{"compound": "MgTiHgGa", "space_group": "Pmmm", "method": "LDA", "V/N [Å3/atom]": 16.8}
{"compound": "Ca2NiO4", "space_group": "Fd-3m", "system": "in the Sr2NiO4 lattice", "method": "PBEsol+U", "largest on-site spin moment [Bohr magnetons]": 2.033}
{"compound": "CrFe4Rh", "space_group": "F-43m", "method": "LDA", "remark": "doubtful; without LO-TO splitting", "ω_max(Γ) [cm⁻¹]": 390}
{"compound": "Mg2FeH6 (magnesium iron hexahydride)", "space_group": "Fm-3m", "system": "applied [110]–[001] shear of +6.75%", "method": "MACE-MPA-0 (machine-learned potential)", "remark": "without LO-TO splitting", "ω_max(Γ) [cm⁻¹]": 1910, "measured": "unstrained Mg2FeH6 (Fm-3m): highest zone-centre phonon 1873 cm⁻¹ (Raman and inelastic neutron scattering)"}
{"compound": "HfGeN2O", "space_group": "Cc", "system": "-0.5% biaxial strain parallel to (001)", "method": "GW (G₀W₀@r2SCAN)", "calculated minimum direct band gap [eV]": 4.917}
{"compound": "C10H4O2S4", "space_group": "P-1", "method": "DD-r2SCANH", "calculated energy band gap [eV]": 3.01}
{"compound": "In3SiSn4", "space_group": "Cmmm", "method": "AM05", "remark": "doubtful: the k-mesh, or the interpolation on it, may be too coarse", "electronic density of states near the Fermi level (within about 0.2 eV) [states/eV per atom]": 0.429}
{"compound": "CrCoPd6", "space_group": "P4/mmm", "method": "PBEsol", "remark": "not the ground state", "B0 [GPa]": 194}
{"compound": "AuAl", "space_group": "P213", "method": "r2SCAN-L", "electronic density of states near the Fermi level (within about 0.2 eV) [states/eV per atom]": 0.200}
{"compound": "Rh2Pt3Cu2", "space_group": "R3m", "method": "PET-MAD-S 1.6 (machine-learned potential)", "V/N [Å3/atom]": 14.0}
{"compound": "CuZnO2", "space_group": "P3m1", "method": "PBEsol", "E_f [eV per atom]": -0.94}
{"compound": "PoBiBr", "space_group": "P3m1", "method": "MS1", "remark": "doubtful: it includes the strain energy of another functional's geometry", "E_f [eV per atom]": -0.41}
{"compound": "β-tin monoselenide", "space_group": "Cmcm", "system": "at a pressure of 2 GPa", "method": "r2SCAN+rVV10", "remark": "doubtful: the gap is so narrow that the bands may be crossed or inverted", "calculated minimum direct band gap [eV]": 0.451, "measured": "SnSe (orthorhombic, Pnma) at ambient pressure: smallest direct gap 1.2 eV (300 K)"}
{"compound": "Cd2SnO4 (cadmium orthostannate)", "space_group": "Fddd", "method": "PBEsol", "electron band mass [m0]": 0.13, "measured": "Cd2SnO4 (phase not stated): electron mass 0.25 m_e (film, degenerate n-type, highest value among samples, infrared plasma reflectivity)"}
{"compound": "Sr3Rh7Cu2", "space_group": "R-3m", "method": "PBEsol", "calculated energy band gap [eV]": 0.00}
{"compound": "FeS6F2", "space_group": "P-1", "system": "no spin", "method": "LDA", "remark": "doubtful: it includes the strain energy of another functional's geometry", "ΔE relative to the FM-initialized calculation [meV per Fe atom]": 616.9}